We ran MGGAC on monoclinic Ni6SnSr2 (C2/m, No. 12) (+1% axial strain in the [100] direction) and found that its density of states within about 0.2 eV of the Fermi level is 0.813 states/eV per atom.
When B19 AuTi is calculated with r²SCAN, the net magnetic moment is 0.55 μB/atom.
We ran rigid-ion Morse (force field) on layered lithium chromium oxide (R-3m, No. 166) (+1.6% uniaxial deformation along [0001], cell otherwise fixed) (remark: not the ground state) and found that its lowest optical phonon at the zone centre (negative if imaginary) is 232.3 cm⁻¹.
When monoclinic Al4AsNP2 (Pm, No. 6) is calculated with r²SCAN, the shear modulus (Hill average) is 56.08 GPa, the Young's modulus (Hill average) is 141.8 GPa, the Poisson's ratio (Hill average) is 0.265, the Vickers hardness (empirical estimate) is 8.467 GPa and the longitudinal speed of sound in a polycrystal is 7.650 km/s.
When monoclinic CoGe2Zr2 (C2/m, No. 12) is calculated with r²SCAN, the lattice constant a is 9.886 Å, the lattice constant b is 3.962 Å, the lattice constant c is 9.645 Å, the density is 7.663 g/cm³, the mean distance to the nearest neighbour is 2.502 Å and the β of the conventional cell is 117.5 °.
When NbW3S3Se5 (P3m1) (+2% biaxial strain in the (0001) plane) is calculated with r2SCAN+D3(BJ), the volume is 20.5 Å³/atom.
When γ-trititanium pentoxide (-2.4% axial strain in the [100] direction) is calculated with GGA-PBEsol, the volume is 10.4 Å³/atom. As measured, unstrained Ti3O5 (C2/c) has a volume of 10.68 Å³/atom (300 K, diffraction).
We ran r2SCAN+rVV10 on tetragonal copper niobate (P42/mnm, No. 136) and found that its largest spin moment on one atom is 0.703 μB.